compound & symmetry & case & functional & result & lab value \\
\hline
lonsdaleite-type Sn & - & - & PBE & a 4.692 angstrom; c-axis lattice parameter 7.709 angstrom; ρ_calc 5.365 g/cm3; mean NN distance 2.875 angstrom; shortest distance between non-H atoms 2.875 angstrom & Sn (white, tetragonal, I41/amd): density = 7.31 g/cm³ (298 K) \\
Sn2Ge3 & Cm & In substituting for Sn (next to 1 Ge and 3 Sn), 25% In & PBEsol & a 22.40 angstrom; lattice parameter b 4.099 angstrom; c-axis lattice parameter 6.135 angstrom; average distance from the dopant site to its 4 nearest neighbors 2.774 angstrom; ΔV_atom/V_atom -0.885 % & - \\
Ag2O & P4_2/nnm, #134 & H_O, -1.6% biaxial strain in the (001) plane, 1/8 doping & PBE & a 4.739 angstrom; c-axis lattice parameter 4.796 angstrom; average distance from the dopant site to its 4 nearest neighbors 1.817 angstrom; ΔV_atom/V_atom -3.002 % & - \\
NbCrN & P4/nmm & Cu substituting for Cr, under -1.2% of biaxial strain in the (001) plane, 12.5% Cu & PBE & a 2.986 angstrom; c-axis lattice parameter 7.457 angstrom; average nearest-neighbor distance at the doped site 2.273 angstrom; ΔV_atom/V_atom 0.578 % & - \\
CN5Ta2W4 & Cm, #8 & - & r2SCAN & a 5.804 angstrom; lattice parameter b 5.750 angstrom; c-axis lattice parameter 7.675 angstrom; conventional unit cell angle β 100.9 deg & - \\
Hf4Al2CN & P-3m1 & - & PBEsol & a 3.209 angstrom; c-axis lattice parameter 14.20 angstrom; ρ_calc 10.41 g/cm3; mean NN distance 2.410 angstrom; minimum nearest-neighbour distance 2.229 angstrom & - \\
N3NbTa2 & P-6, #174 & - & LDA & a 5.165 angstrom; c-axis lattice parameter 2.880 angstrom & - \\
Cd2HgSeTe2 & P3m1, #156 & As_Te (next to 3 Cd and 1 Hg), doped with 12.5% arsenic & r2SCAN & a 4.492 angstrom; c-axis lattice parameter 11.13 angstrom; average distance from the dopant site to its 4 nearest neighbors 2.577 angstrom; ΔV_atom/V_atom -2.251 % & - \\
WO3 & P4/nmm & - & PBEsol & a 5.338 angstrom; c-axis lattice parameter 3.913 angstrom; ρ_calc 6.905 g/cm3; mean NN distance 1.837 angstrom; average distance d_avg from W to the 6 nearest atoms 1.920 angstrom & a = 5.25, c = 3.915 Å (tetragonal, above 700 °C); WO3 (P21/c): density = 7.16 g/cm³ (specific gravity) \\
HgTe2Zn & R3m, #160 & +2.4% biaxial strain in the (0001) plane ({111} of the parent cubic lattice) & PBEsol & a 4.554 angstrom; c-axis lattice parameter 21.47 angstrom & - \\
tetragonal Br5CsPb2 & - & - & PBE & a 8.603 angstrom; c-axis lattice parameter 16.06 angstrom & a = 8.48, c = 15.25 Å (body-centered tetragonal, 300 K) \\
MnNaP & P4/nmm, #129 & - & PBEsol & a 3.707 angstrom; c-axis lattice parameter 7.025 angstrom & - \\
C4Hf3Ti & P-1, #2 & Nb_Hf (site 2 of 2), sublattice concentration 1/12 & PBEsol & a 3.205 angstrom; lattice parameter b 5.539 angstrom; c-axis lattice parameter 5.541 angstrom; average distance from the dopant site to its 6 nearest neighbors 2.248 angstrom; ΔV_atom/V_atom -0.726 % & - \\
Ge3Si5 & R3m & Al substituting for Si (site 4 of 5), 1 in 20 & PBE & a 3.952 angstrom; c-axis lattice parameter 38.82 angstrom; average distance from the dopant site to its 4 nearest neighbors 2.442 angstrom; ΔV_atom/V_atom 0.908 % & - \\
NaSrIn3P4 & P-43m & Pb substituting for Na, 1 in 4 & r2SCAN & a 6.370 angstrom; average distance from the dopant site to its 4 nearest neighbors 2.655 angstrom; ΔV_atom/V_atom 3.669 % & - \\
Ba2CuHgS4 & P4/mmm & Ga substituting for Hg, 1 in 4 & PBEsol & a 4.583 angstrom; c-axis lattice parameter 10.76 angstrom; average distance from the dopant site to its 2 nearest neighbors 2.086 angstrom; ΔV_atom/V_atom 1.180 % & - \\